Calculated properties

KLaSn$_2$O$_6$ (P4/mmm), +2.4% biaxial strain in the (001) plane; r2SCAN; computed bandgap 1.9 eV
SnSSe (P3m1), +1.6% biaxial strain in the (0001) plane, other dimensions held; PBE+D3(BJ); computed bandgap 0.5 eV [experiment: SnSSe (alloy, P-3m1): band gap 1.59 eV (nanostructure, diffuse reflectance)]